- RbNaZnO2 (I4mm): HSE06 formation energy from the elements -1.18 eV atom⁻¹
- TiMo3 (Immm): PBEsol (remark: without LO-TO splitting) maximum zone-center phonon frequency (no LO-TO splitting) 305 cm⁻¹
- Sr6AgN (C2/m): r2SCAN lowest optical-branch frequency at the BZ center (negative for an imaginary mode) 49.08 cm⁻¹
- Sr2CAs2ClBr (Cm), -0.5% uniaxial strain along [010]: r2SCAN E_strain 0.045 meV atom⁻¹, σ (uniaxial, tension positive) -0.099 GPa
- Na2MgSnSe4 (I-4): r²SCAN+D3(BJ)-ATM CBM effective mass 0.31 m_e
- SrYAgSe3 (Cmcm): PET-OMAD-S (machine-learned potential) bulk modulus B 47 GPa
- HfNbS2Te2 (P3m1): r2SCAN (remark: doubtful: it includes the strain energy of another functional's geometry) formation energy from the elements -1.06 eV atom⁻¹
- Ag2PbGeS2Se2 (C2): r2SCAN (remark: without LO-TO splitting) maximum zone-center phonon frequency (no LO-TO splitting) 371 cm⁻¹
- MgZrIn6 (P4/mmm): PET-MAD-S 1.6 (machine-learned potential) lowest optical-branch frequency at the BZ center (negative for an imaginary mode) 61.29 cm⁻¹
- GaAl2N3 (P3m1), +2% biaxial strain in the (0001) plane: r2SCAN (remark: without LO-TO splitting) maximum zone-center phonon frequency (no LO-TO splitting) 781 cm⁻¹
- CaMgAsCl (R-3m): rVV10 (remark: without LO-TO splitting) maximum zone-center phonon frequency (no LO-TO splitting) 280 cm⁻¹
- SrMgAl (P4/nmm): PET-OMAD-S (machine-learned potential) (remark: without LO-TO splitting) maximum zone-center phonon frequency (no LO-TO splitting) 242 cm⁻¹
- Zr3SeS5 (R3), -1% biaxial strain in the (0001) plane: rVV10 E_strain 2.211 meV atom⁻¹, ⟨σ∥⟩ (tension positive) -1.522 GPa
- rock-salt HgS (Fm-3m): r²SCAN+rVV10 mean atomic volume 20.6 Å^3/atom [experiment: HgS (F-43m): volume 25.05 Å³/atom (diffraction)]
- MgAg2SiSe4 (I-42m), -3% uniaxial strain along [001]: TM mean atomic volume 24.6 Å^3/atom
- TiRu2P2 (I4/mmm): PET-MAD-S 1.6 (machine-learned potential) bulk modulus B 198 GPa